First-principles data

Calculations on HfZrS3O in Imma, #74 (Imm2 order with 36% unlike pairs) with LDA (remark: doubtful: the gap is so narrow that the bands may be crossed or inverted) yield a theoretical energy band gap of 0.08 eV. With PBE, we obtain for Zn2Hg2S3Se in Pmm2, #25 (-0.8% uniaxial strain along [100]) a theoretical energy band gap of 0.28 eV. Calculations on ferroelectric LiNbO3 in R3c (started as R3c) with PBE yield a formation energy from the elements of -2.56 eV/atom. Measurements on it find a formation enthalpy of -2.774 eV/atom. Calculations on BeCdNCl in P3m1 with WC (remark: doubtful; without LO-TO splitting) yield a maximum zone-center phonon frequency (no LO-TO splitting) of 1151 1/cm. With PBEsol, we obtain for MnFeCo4Ni2 in P3m1, #156 (-1% biaxial strain in the (0001) plane) a theoretical energy band gap of 0.00 eV. Calculations on Li3CoF6 in R-3 with PBE yield a formation energy from the elements of -2.50 eV/atom. Calculations on Fe5Co6Pt in Pmmm, #47 (+5.4% shear strain between [100] and [001]) with LDA yield a net magnetic moment μ of 1.89 Bohr magnetons per atom. Calculations on rock-salt chromium nitride with PBEsol (remark: not the ground state) yield a volume of 8.3 Å³ per atom. Experiment gives it a volume of 8.92 Å³/atom (diffraction). Calculations on Ga4Al4NP7 in Cm, #8 with PBE yield a formation energy from the elements of -0.47 eV/atom. Calculations on wurtzite aluminum nitride (+3.6% shear strain between [0001] and [11-20]) with GW (G0W0@PBE) yield a theoretical min. direct gap of 5.810 eV. When unstrained AlN (wurtzite, P63mc) is measured, the band gap is 5.9 eV (300 K). Calculations on KAlTe2 in P3m1 with PBEsol yield a volume of 38.2 Å³ per atom. With PBEsol, we obtain for zinc-blende gallium phosphide (+1.5% shear strain between [110] and [001]) a hole eff. mass (directional harmonic avg.) of 0.223 m_e, an energy relative to the unstrained structure of 0.950 meV atom⁻¹ and a shearing stress (τ) of 1.021 GPa. Measurements on unstrained GaP (F-43m) find a hole mass of 0.6 m_e (weighted average). Calculations on Eu3La3Ga2O10 in Fmm2 with MACE-MPA-0 (machine-learned potential) yield a volume of 14.3 Å³ per atom. With PBE, we obtain for CoNiAl in Cm, #8 (+2% biaxial strain in the (001) plane) a lattice parameter a of 12.60 Å, a b-axis lattice constant of 2.840 Å, a cell parameter along the c axis of 4.007 Å, a ρ_calc of 6.726 g/cm³, an average nearest-neighbour interatomic distance of 2.444 Å and a shortest Co nearest-neighbour distance of 2.434 Å. Calculations on InGaS2 in P4/mmm, #123 with PBEsol yield a density of states N(E) averaged over approximately E_F ± 0.2 eV of 0.370 states/eV per atom, a VRH shear modulus G of 27.77 GPa, an isotropic Young's modulus in the Voigt–Reuss–Hill (VRH) scheme of 73.55 GPa, an elastic stiffness c11 of 104.9 GPa, an elastic stiffness c12 of 62.46 GPa and an elastic stiffness c13 of 39.20 GPa. Calculations on MoRe in P3m1 (at 8 GPa) with TPSS yield a density of states N(E) averaged over approximately E_F ± 0.2 eV of 1.099 states/eV per atom and an average electron speed at the Fermi level of 3.795 10⁵ m/s. With rVV10, we obtain for SrRuO3 in I4/mcm (-3% biaxial strain in the (001) plane) a net magnetic moment μ of 0.36 Bohr magnetons per atom. In experiments on unstrained SrRuO3 (perovskite), the saturation moment per atom is 0.32 μB (approximate, ground state). Calculations on Zr2SiAs in Pmn2_1, #31 with PET-MAD-S 1.6 (machine-learned potential) yield a bulk elastic modulus of 112 GPa. With MACE-MPA-0 (machine-learned potential), we obtain for CuPt-ordered Ga2PAs in R3m (-1.5% uniaxial strain along [0001]) an energy relative to the unstrained structure of 1.917 meV atom⁻¹ and a stress along the uniaxial loading direction (positive for tension) of -1.844 GPa. Calculations on PbFCl in P4/nmm, #129 (on the lattice of BaFCl) with PBE yield a lowest optical phonon frequency at Γ (imaginary shown as negative) of -53.64 1/cm. With TPSS, we obtain for Ge3SiC2 in P3m1 a density of states N(E) averaged over approximately E_F ± 0.2 eV of 0.274 states/eV per atom. Calculations on willemite-II Si3N4 in I-43d with PBE yield a theoretical energy band gap of 4.12 eV. In the lab, Si3N4 (amorphous) shows a band gap of 5.0 eV (298 K). With PBEsol, we obtain for Sn2CdIn in Fm-3m, #225 a density of states N(E) averaged over approximately E_F ± 0.2 eV of 0.557 states/eV per atom. Calculations on Y3Sc4N7 in R-3m (R-3m order with 14% unlike pairs) with LDA yield a theoretical energy band gap of 0.00 eV. Calculations on Cd3SSeTe in Imm2 with PET-OMAD-S (machine-learned potential) yield a volume of 28.8 Å³ per atom. With r2SCAN, we obtain for La2TiRuO6 in P4/mmm, #123 a density of states N(E) averaged over approximately E_F ± 0.2 eV of 0.260 states/eV per atom. With B3LYP+D3(BJ), we obtain for HfGeTi2O8 in Pmm2, #25 (on the lattice of HfZrTi2O8) a theoretical energy band gap of 2.92 eV. With PBE+D3(BJ), we obtain for Ga4TeSe3 in P3m1 (remark: without LO-TO splitting) a maximum zone-center phonon frequency (no LO-TO splitting) of 302 1/cm. Calculations on ScY in P-6m2, #187 (on the lattice of DyY) with LDA yield a density of states N(E) averaged over approximately E_F ± 0.2 eV of 2.116 states/eV per atom and an average electron speed at the Fermi level of 2.285 10⁵ m/s. Calculations on stannite copper cadmium tin sulfide in I-42m, #121 (+1.2% biaxial strain in the (001) plane) with r2SCAN yield a lattice parameter a of 5.652 Å, a cell parameter along the c axis of 10.70 Å, a ρ_calc of 4.725 g/cm³, an average nearest-neighbour interatomic distance of 2.365 Å, a shortest Sn nearest-neighbour distance of 2.440 Å and a largest Sn–ligand distance in the first coordination shell of 2.440 Å. In the lab, unstrained Cu2CdSnS4 (tetragonal, I-42m) shows a = 5.586 Å and a density of 4.77 g/cm³ (X-ray density). With PBEsol, we obtain for In2SiGeO7 in Cm, #8 (+1.6% uniaxial strain along [001], other dimensions held) a m_e* of 0.29 m_e. Calculations on Rb2SBr3I3 in R3m, #160 (+3% shear strain between [0001] and [1-100]) with PBE0@PBE yield a theoretical energy band gap of 2.16 eV.